monoclinic Fe₂MgO₃ (C2/m, No. 12), at 1.5 GPa; r²SCAN (remark: not the ground state); unit-cell parameter a: 5.124 Å; length of lattice vector b: 9.085 Å; lattice parameter c: 2.948 Å; density ρ: 5.306 g cm⁻³; mean nearest-neighbor separation: 2.099 Å; minimum first-shell coordination distance d_min of Fe: 2.127 Å
TiSi2C3 (I-4m2); r²SCAN; unit-cell parameter a: 3.151 Å; lattice parameter c: 13.61 Å; density ρ: 3.441 g cm⁻³; mean nearest-neighbor separation: 1.918 Å; minimum first-shell coordination distance d_min of Ti: 2.022 Å; longest Ti bond length in the first coordination shell: 2.022 Å
SbGa4PAs4 (R3m), at 2 GPa; r²SCAN; unit-cell parameter a: 3.928 Å; lattice parameter c: 52.68 Å; density ρ: 5.177 g cm⁻³; mean nearest-neighbor separation: 2.437 Å; mean Sb-site bond distance (CN = 4): 2.813 Å
orthorhombic AlGa₃As₄ (Pmm2, No. 25); r²SCAN; unit-cell parameter a: 4.011 Å; length of lattice vector b: 8.025 Å; lattice parameter c: 5.663 Å; density ρ: 4.881 g cm⁻³; mean nearest-neighbor separation: 2.453 Å
BeMg3SeTeS2 (Cm), -0.8% uniaxial strain along [010]; r²SCAN; unit-cell parameter a: 14.79 Å; length of lattice vector b: 4.053 Å; lattice parameter c: 7.066 Å; density ρ: 3.099 g cm⁻³; mean nearest-neighbor separation: 2.344 Å; minimum first-shell coordination distance d_min of Te: 2.478 Å
Tl2CdZnF6 (P4/mmm), at 6 GPa; r²SCAN; unit-cell parameter a: 4.203 Å; lattice parameter c: 8.269 Å; density ρ: 7.963 g cm⁻³; mean nearest-neighbor separation: 2.202 Å; minimum first-shell coordination distance d_min of F: 1.915 Å; longest F bond length in the first coordination shell: 2.102 Å
tetragonal Zr₃C₂N (I4/mmm, No. 139); r²SCAN; unit-cell parameter a: 3.302 Å; lattice parameter c: 14.02 Å; density ρ: 6.773 g cm⁻³; mean nearest-neighbor separation: 2.325 Å
rhombohedral ZnCdMg₂O₄ (R3̄m, No. 166), at 5 GPa; r²SCAN; unit-cell parameter a: 3.039 Å; lattice parameter c: 30.17 Å; density ρ: 5.995 g cm⁻³; mean nearest-neighbor separation: 2.127 Å; minimum first-shell coordination distance d_min of Zn: 2.141 Å; longest Zn bond length in the first coordination shell: 2.141 Å
tetragonal ZrHfGe₂O₈ (I4̄m2, No. 119); r²SCAN; unit-cell parameter a: 6.692 Å; lattice parameter c: 6.266 Å; density ρ: 6.426 g cm⁻³; mean nearest-neighbor separation: 1.806 Å; minimum first-shell coordination distance d_min of Ge: 1.742 Å; longest Ge bond length in the first coordination shell: 1.743 Å
monoclinic SnLi₂GeSe₃S (Cm, No. 8), -0.8% biaxial strain in the (100) plane; r²SCAN; unit-cell parameter a: 8.537 Å; length of lattice vector b: 9.542 Å; lattice parameter c: 6.047 Å; density ρ: 4.101 g cm⁻³; mean nearest-neighbor separation: 2.397 Å; minimum first-shell coordination distance d_min of Ge: 2.244 Å
orthorhombic ZnPd₄La (Cmmm, No. 65); r²SCAN; unit-cell parameter a: 5.552 Å; length of lattice vector b: 8.746 Å; lattice parameter c: 4.466 Å; density ρ: 9.646 g cm⁻³; mean nearest-neighbor separation: 2.669 Å; minimum first-shell coordination distance d_min of Zn: 2.590 Å
beta-aluminium titanate (Cmcm, No. 63), +0.75% biaxial strain in the (100) plane; r²SCAN; unit-cell parameter a: 3.569 Å; length of lattice vector b: 9.417 Å; lattice parameter c: 9.743 Å; density ρ: 3.687 g cm⁻³; mean nearest-neighbor separation: 1.852 Å; minimum first-shell coordination distance d_min of O: 1.836 Å [experiment: Al2TiO5 (orthorhombic pseudobrookite type, Cmcm): a = 3.593, b = 9.431, c = 9.637 Å (powder, 300 K, Cmcm setting, time-of-flight neutron diffraction, on the paper's own axes); unstrained Al2TiO5 (Cmcm): density = 3.68 g/cm³ (theoretical full density)]